Calculated properties

We ran HSE06 on tetragonal palladium oxide (at a pressure of 10 GPa) and found that its theoretical smallest direct gap is 0.955 eV. Experimentally, PdO (P42/mmc) at ambient pressure has an optical gap of 0.6 eV (298 K, diffuse reflectance). We ran PBE0@PBE on calcium oxide (CaO) ([111] axis strained uniaxially by +0.8%) and found that its theoretical smallest direct gap is 6.761 eV. Experiment gives unstrained CaO (NaCl type, Fm-3m) a smallest direct gap of 6.88 eV (single crystal, 2 K, direct gap at X point). When aluminum nitride (AlN) is calculated with GW (G0W0 from PBE), the theoretical smallest direct gap is 5.785 eV. As measured, it has a band gap of 6.02 eV. We ran HSE06@PBE on β-cristobalite silica [I4̄2d, tetragonal] (+2.25% biaxial strain parallel to (001), zero out-of-plane strain) and found that its theoretical smallest direct gap is 7.546 eV. As measured, unstrained SiO2 (P42/mnm) has an optical gap of 8.75 eV (single crystal, 290 K, optical absorption threshold). When 3C-silicon carbide [F4̄3m, cubic] ((001)-plane biaxial strain: +0.5%) is calculated with GW (G0W0 from PBE), the theoretical smallest direct gap is 5.583 eV. Experimentally, unstrained SiC (cubic, F-43m) has a smallest direct gap of 6.0 eV (300 K). When rock-salt BaTe [Fm-3m] (+0.75% uniaxial strain along [110]) is calculated with PBE+D3(BJ), the theoretical smallest direct gap is 1.903 eV. When SrMg₂As₂ [P3̄m1, trigonal] is calculated with PBE, the theoretical smallest direct gap is 1.619 eV. When MgCaO₂ [R3̄m, rhombohedral] is calculated with PBEsol, the theoretical smallest direct gap is 4.384 eV. When B₂NP [P4̄m2, tetragonal] ([001] axis strained uniaxially by +4.5%) is calculated with B3LYP, the theoretical smallest direct gap is 2.387 eV. We ran PBE+SOC on cadmium telluride (CdTe) ((001)-plane biaxial strain: -0.5%) and found that its theoretical smallest direct gap is 0.459 eV. When unstrained CdTe (F-43m) is measured, the band gap is 1.45 eV (298 K). We ran HSE06 on rock-salt CaSe [Fm-3m] and found that its theoretical smallest direct gap is 4.005 eV. Experiment gives it a smallest direct gap of 4.9 eV (NaCl structure, 2 K, at X). We ran HSE06 on lithium antimonide (Li₃Sb) [Fm3̄m, cubic] and found that its theoretical smallest direct gap is 3.294 eV. Experimentally, Li3Sb (Fm-3m) has a smallest direct gap of 3.1 eV (film, optical). We ran GW (G0W0 from PBE) on rock-salt CaTe [Fm-3m] (at 1.5 GPa) and found that its theoretical smallest direct gap is 3.876 eV. When half-Heusler LuNiSb [F4̄3m, cubic] is calculated with HSE06, the theoretical smallest direct gap is 1.581 eV. We ran HSE06 on ordered Ge₀.₅Si₀.₅C [P6̄m2, hexagonal] ([11̄00] axis strained uniaxially by -3%) and found that its theoretical smallest direct gap is 2.265 eV. When NaCl-type magnesium selenide is calculated with HSE06@PBE, the theoretical smallest direct gap is 3.610 eV. Experimentally, MgSe (zinc blende, F-43m) has a band gap of 4.05 eV (300 K). When cubic cadmium sulfide [F4̄3m, cubic] is calculated with HSE06, the theoretical smallest direct gap is 1.860 eV. As measured, it has a band gap of 2.42 eV (sphalerite, 298 K). When rhombohedral lanthanum aluminate [R3̄c, rhombohedral] (at a pressure of 8 GPa) is calculated with HSE06@PBE, the theoretical smallest direct gap is 5.824 eV. When LaAlO3 (perovskite, R-3c) at ambient pressure is measured, the band gap is 5.6 eV. When GaAl₂P₃ [P3m1, trigonal] is calculated with HSE06, the theoretical smallest direct gap is 3.033 eV. When NaTlO₂ [R3̄m, rhombohedral] is calculated with WC, the theoretical smallest direct gap is 0.752 eV. When Li2O [Fm-3m] (-1% biaxial strain in the (001) plane) is calculated with LDA, the theoretical smallest direct gap is 5.973 eV. We ran GLLB-SC on ordered In₀.₅Al₀.₅P [P3m1, trigonal] and found that its theoretical smallest direct gap is 2.744 eV. Experimentally, In0.5Al0.5P (alloy, F-43m) has a smallest direct gap of 2.69 eV (film, 5 K). We ran PBE0 on boron nitride (BN) [F4̄3m, cubic] ((001)-plane biaxial strain: +1%) and found that its theoretical smallest direct gap is 11.06 eV. Experiment gives BN (hexagonal (h-BN), P63/mmc) a smallest direct gap of 6.4 eV (film, 300 K, photocurrent spectroscopy). When ordered Mg₀.₅Zn₀.₅Se [R3m, rhombohedral] is calculated with HSE06@PBE, the theoretical smallest direct gap is 2.635 eV. When rock-salt tin telluride is calculated with mBJ (remark: doubtful: the gap is so narrow that the bands may be crossed or inverted), the theoretical smallest direct gap is 0.106 eV. In experiments on it, the band gap is 0.3 eV (NaCl type). When K₂PtC₂ [P3̄m1, trigonal] is calculated with GW (G0W0 from LDA), the theoretical smallest direct gap is 1.431 eV. When CaCd2P2 [P-3m1] is calculated with PW91, the theoretical smallest direct gap is 0.941 eV. As measured, CaCd2P2 (P-3m1) has a band gap of 1.58 eV (powder, photoluminescence). When MgMoN2 [P63/mmc] (+1% biaxial strain in the (0001) plane) is calculated with LDA, the theoretical smallest direct gap is 1.545 eV. When aluminum hydride (AlH₃) [R3̄c, rhombohedral] (at a pressure of 15 GPa) is calculated with PBE0, the theoretical smallest direct gap is 5.752 eV. Experimentally, AlH3 (R-3c) at ambient pressure has an optical gap of 3.72 eV (powder, UV-vis diffuse reflectance absorption edge). When double perovskite cesium sodium yttrium chloride is calculated with HSE06@PBE, the theoretical smallest direct gap is 6.696 eV. When AlB3N4 [P-43m] (+3.38% shear strain between [110] and [001]) is calculated with GW (G0W0 from PBE), the theoretical smallest direct gap is 4.920 eV. We ran LDA (VWN) on delafossite CuRhO₂ ((0001)-plane biaxial strain: +1.6%) and found that its theoretical smallest direct gap is 0.985 eV.